Simulation summary

Formula	Space group	observed	Functional	Remark	Bulk modulus [GPa]
Al4GeSb2Se	I-42m	-	PET-MAD-S 1.6 (machine-learned potential)	-	55
Ga2In5P5As2	Imm2, #44	-	SevenNet-0+D3(BJ) (machine-learned potential)	-	65
1T-titanium(IV) sulfide	P-3m1, #164	bulk modulus = 45.9 GPa (by x-ray diffraction under pressure)	GFN1-xTB (tight binding)	doubtful: it relaxed to a cell whose proportions differ from the given one's by over 8%	48
TaSr6Se8	Fm-3m, #225	-	SevenNet-0 (machine-learned potential)	-	32
AlHf3	Pm-3n, #223	-	hybrid DFT (HSE06)	-	107
HgK2SiSe4	I-42m, #121	-	MACE-MPA-0+D3(BJ) (machine-learned potential)	-	26
C15 TaCo2	Fd-3m	-	SevenNet-l3i5 (machine-learned potential)	-	261
AlNiIrMn	Pmmm, #47	-	DFT (PBEsol)	-	206